First-principles data

Ba₄FeVO₈ (#65) by PBE+U → net spin moment 0.00 μB per atom
Ru4GeSi3 (R3) by PET-OMAD-S (machine-learned potential) → E_form -0.61 eV atom⁻¹
CsP₄F₁₃ (#82), uniaxial [001] strain of -2.25% by DFT-PBE → V/N 18.8 Å³ per atom
Lu₃NiGa₅ (#189), uniaxial [0001] strain of -0.5% by DFT-PBE → lattice constant a 6.797 angstrom, c 4.155 angstrom, density 9.313 g/cm³, average nearest-neighbor distance 2.681 angstrom, shortest center-to-vertex distance in the Lu coordination polyhedron 2.772 angstrom, largest Lu–ligand distance in the first coordination shell 3.568 angstrom
MoIrCuAl6 (I4mm) by PET-OMat-S (machine-learned potential) (remark: without LO-TO splitting) → maximum zone-center phonon frequency (no LO-TO splitting) 339 1/cm
gamma′-TiCo₃ by PW91 (remark: doubtful) → net spin moment 0.69 μB per atom
InGaAlSb₃ (#156) by DFT-PBE (remark: without LO-TO splitting) → maximum zone-center phonon frequency (no LO-TO splitting) 302 1/cm
Ga₄P₃Sb (#38) by DFT-PBE → θ_D^el 355.8 K
FeAsS (P21/c) by HSEsol (remark: doubtful) → calculated minimum direct energy gap 1.652 eV [expt.: band gap = 0.78 eV]
NaAg₃Fe₄F₁₂ (#6) by DFT-r2SCAN → maximum spin magnetic moment on a single atom 3.690 μ_B
L10 TiGa (#123) by DFT-PBE → E_form -0.47 eV atom⁻¹
rhombohedral KNbO₃ (#160), biaxially strained by +1.6% in the (0001) plane, cell otherwise fixed by DFT-PBE (remark: without LO-TO splitting) → maximum zone-center phonon frequency (no LO-TO splitting) 592 1/cm [expt.: unstrained KNbO3 (R3m): highest zone-centre phonon = 600 cm⁻¹ (A1(TO) frequency)]